Simulation summary

DFT (r2SCAN) gives tetragonal ZnCoSc2 in No. 123 a theoretical bandgap energy of 0.00 eV.
DFT (r2SCAN) gives tetragonal Bi2OS2 in No. 129 a r2SCAN-calculated ε_inf of 13.47.
DFT (r2SCAN) gives rhombohedral In2C3N6 in No. 167 an atomic volume of 14.1 Å^3/atom.
DFT (r2SCAN) gives trigonal ScBiTeO6 in No. 163 an atomic volume of 13.5 Å^3/atom.
DFT (r2SCAN) predicts that corundum-type Rh2O3 has a density of 7.97 g/cm3, an energy relative to competing phases of 7 meV per atom and a cohesive energy of the solid of 4.77 eV/atom. Experimentally, Rh2O3 (R-3c) has a density of 8.2 g/cm³ (rhombohedral).
DFT (r2SCAN) predicts that a (11-23)-oriented surface of Fe2Mo Laves phase in No. 194 has an E_surf of 2.78 J/m².
hybrid DFT (HSE06) gives monoclinic Zn2GeSiN4 in No. 4 an atomic volume of 10.8 Å^3/atom.
HSE06, on the structure from r2SCAN+U predicts that trigonal Mo3Ba6O14 in No. 143 has an ε∞ of 3.53.
r2SCAN+rVV10 gives Cs2AgSbCl6 double perovskite in Fm-3m a density of 3.93 g/cm3, an energy relative to competing phases of -14 meV per atom and a cohesive energy of the solid of 3.13 eV/atom.
DD-RSH-CAM with spin-orbit coupling predicts that fergusonite NbLaO4 in No. 15 has a theoretical bandgap energy of 6.43 eV. Experiment gives it a band gap of 4.35 eV (monoclinic fergusonite, powder, UV-vis diffuse reflectance).
DFT (r2SCAN) predicts that tetragonal AlTc in No. 129 has an atomic volume of 14.0 Å^3/atom.
DFT (r2SCAN) predicts that a (1 0 0)-oriented surface of monoclinic Hf3ScSi4 in No. 6 has an E_surf of 1.75 J/m².
DFT (r2SCAN) predicts that Au3Pb in I4/mmm has a magnetic moment of 0.00 μB/atom.
r2SCAN, with independent particles predicts that tetragonal Al2ZnHf in No. 123 has a film k at 365 nm of 2.82 and a film refractive index at 365 nm of 2.63.
hybrid DFT (HSE06) predicts that trigonal ScCu2YTe4 in No. 156 has a theoretical minimum vertical gap between the valence and conduction bands of 1.48 eV.
DFT (r2SCAN) gives rhombohedral Zr3La5N8 in No. 166 a bulk modulus B of 172 GPa.
DFT (r2SCAN) predicts that orthorhombic PbLi4O4 in No. 63 has a shear elastic modulus of 41 GPa and a modulus of elasticity of 104 GPa.
r2SCAN+U predicts that tetragonal MnMg6CaO8 in No. 123 has a theoretical bandgap energy of 2.29 eV.
r2SCAN+rVV10 predicts that a (10-14)-oriented surface of rhombohedral AuSb3 in No. 166 has a vacuum work function of 4.31 eV.
DFT (r2SCAN) gives AlB2-type TaB2 in No. 191 a width of the photon-energy range with indefinite permittivity of 0.00 eV, a C* (CIE L*C*h) of 1, a L* of 87, an a* of 1, a CIE b* of 0.0 and an ωp,mid/ωp,max (principal values) of 0.96.
DFT (r2SCAN) gives Zr4CN in I41md a magnetic moment of 0.00 μB/atom.
DFT (r2SCAN) predicts that hexagonal Zn3Pd5Sr4 in No. 187 has a bulk modulus B of 56 GPa.
r2SCAN+rVV10 with the gap of HSE06, with independent particles gives BaBi2O4 in C2/m a film k at 365 nm of 0.00 and a film refractive index at 365 nm of 2.47.
r2SCAN+rVV10 gives hexagonal FeBrCl in No. 186 an enthalpy of formation of -0.92 eV/atom.